Computed values

We ran r2SCAN+rVV10 on a trigonal AcMgAgSb2(0001) slab (space group No. 156) (remark: may be polar) and found that its surface energy is 0.69 J/m2. We ran r²SCAN on triclinic Sr2Zn2TiN4 (space group No. 2) and found that its calculated least direct gap is 2.45 eV. We ran r²SCAN on tetragonal LiNbFe2P2 (space group No. 129) and found that its density is 5.62 g/cm³, its cohesive energy is 4.67 eV/atom and its states at Fermi level is 0.312 per eV per atom. When B20 cobalt monosilicide is calculated with r²SCAN, the bulk modulus is 246 GPa. Experimentally, it has a bulk modulus of 207 GPa. We ran HSE06 on Li15Mn4O(PO4)3P4 (space group P-42m) and found that its magnetic moment is 0.00 μB/atom. We ran r2SCAN+rVV10 on SnMoO5 (space group P21/c) and found that its density is 5.80 g/cm³, its energy above competing phases is 35 meV/atom and its cohesive energy is 5.39 eV/atom. We ran r²SCAN on SiO2 (space group P2/m) and found that its volume is 8.4 Å³/atom. Experiment gives SiO2 (P3221) a volume of 12.55 Å³/atom (diffraction). We ran GLLB-SC on chalcopyrite copper aluminum ditelluride and found that its calculated excess of the least direct gap over the band gap in GLLB-SC is 0.00 eV. When OsSbO5 (space group P21/c) is calculated with r2SCAN+rVV10, the largest atomic moment is 0.81 μB, the magnetisation is 0.00 T, the size of the spin polarisation at Fermi level is 0.00 % and the lead of parallel spins over the best other order is -112.7 meV per magnetic atom. When trigonal Lu12Mo4Fe18CoAl (space group No. 164) is calculated with r²SCAN, the formation energy is -0.06 eV/atom. When triclinic YFeInGaN4 (space group No. 1) is calculated with r²SCAN, the formation energy is -0.63 eV/atom. We ran r²SCAN on the (311) surface of Ti7Mn8Sn5 (space group P4/m) and found that its work function is 4.27 eV. We ran r2SCAN+rVV10 on monoclinic InAl4As5 (space group No. 5) and found that its formation energy is -0.55 eV/atom. We ran r²SCAN on cubic IrIn2 (space group No. 225) and found that its density is 10.93 g/cm³, its energy above competing phases is -17 meV/atom, its cohesive energy is 4.26 eV/atom and its states at Fermi level is 0.49 per eV per atom. We ran r2SCAN+U on monoclinic InTi2RuO5 (space group No. 11) and found that its density is 5.51 g/cm³, its energy above competing phases is 90 meV/atom and its states at Fermi level is 0.13 per eV per atom. When rhombohedral LaMoN3 (space group No. 148) is calculated with HSE06, the calculated least direct gap is 2.71 eV. When monoclinic CuMgGe3N5 (space group No. 4) is calculated with r²SCAN, the calculated band gap is 0.64 eV. We ran r2SCAN+rVV10 on monoclinic ScVAsSe2 (space group No. 12) and found that its formation energy is -1.19 eV/atom. When Au2(O2)F6 (space group P-1) is calculated with r2SCAN+rVV10, the formation energy is -0.94 eV/atom. We ran r²SCAN on orthorhombic HfInGa2 (space group No. 63) and found that its formation energy is -0.36 eV/atom. We ran derived from r2SCAN and from AFQMC on cohesion (with the RPA's size correction) on Li4C3 (space group C2/m) and found that its cohesive energy by AFQMC per volume is 0.436 eV/Å³. When BiAuO2 (space group P21/m) is calculated with r²SCAN, the volume is 17.5 Å³/atom. When fluorite cadmium fluoride (space group No. 225) is calculated with r²SCAN, the density is 6.39 g/cm³, the energy above competing phases is -860 meV/atom and the cohesive energy is 3.44 eV/atom. In experiments on it, the density is 6.39 g/cm³ and the cohesive energy is 229.8 kcal/mol. When the (10-11) surface of AgSc(TeO3)2 (space group P-3m1) is calculated with r²SCAN, the surface energy is 0.45 J/m2.